Within r2SCAN+rVV10, Y3BiO4Se2 in Amm2 ((010) in-plane biaxial strain of -0.5%) is found to have an average electron effective mass of 0.90 m0.
NaLaNi4Si2 in P-6m2 was studied in PET-OMat-S (machine-learned potential), where its atomic volume equals 17.4 Å³/atom.
Within LAK, a sheet of Bi3SbTe6 (remark: doubtful) is found to have a VBM depth below vacuum of 5.29 eV.
YInGa2N4 in Pmmm (on the lattice of YInAl2N4) was studied in PBEsol, where its computed energy gap equals 0.00 eV.
Within PBEsol, Bi2Se in P-3m1 (+2.4% biaxial strain in the (10-10) plane) is found to have a DOS within ~0.4 eV of EF of 0.421 states/eV per atom, an E_strain of 6.393 meV atom⁻¹ and a ⟨σ∥⟩ (tension positive) of 1.460 GPa.
Within PBE, a two-dimensional crystal of TaSnSe4 (+2% in-plane biaxial strain) is found to have a mean nearest-neighbor separation of 2.642 Å, a z_max − z_min of the atomic positions of 3.064 Å, a minimum first-shell distance around Se of 2.595 Å and a longest Se–neighbour distance in the first coordination sphere of 2.850 Å.
Within PBE, ZrTi2N3 in P-3m1 (lattice parameters set to ZrV2N3 values) is found to have a computed energy gap of 0.00 eV.
Within PET-MAD-S 1.6 (machine-learned potential), ordered Li0.8Na0.2F in R-3m (remark: without LO-TO splitting) is found to have a highest optical phonon frequency at Γ of 613 cm⁻¹.
beta-SiC (-1% axial strain in the [001] direction) was studied in SCAN, where its atomic volume equals 10.2 Å³/atom. In experiments on unstrained SiC (F-43m), the volume is 10.35 Å³/atom (diffraction).
Al4Zr2C5 in R-3m (+1.5% biaxial strain in the (0001) plane) was studied in PET-MAD-S 1.6 (machine-learned potential), where its E_strain equals 7.379 meV atom⁻¹ and its ⟨σ∥⟩ (tension positive) equals 6.364 GPa.
Within r²SCAN, ordered PbS0.5Se0.5 in R-3m (starting from the monoclinic Cm structure) is found to have an energy per atom referenced to the R-3m structure of 0.00 meV atom⁻¹.
Within PBE, monoclinic CoGe (+3% [010]/[100] shear strain) is found to have a mean nearest-neighbor separation of 2.382 Å, a minimum first-shell distance around Co of 2.357 Å and a longest Co–neighbour distance in the first coordination sphere of 2.749 Å.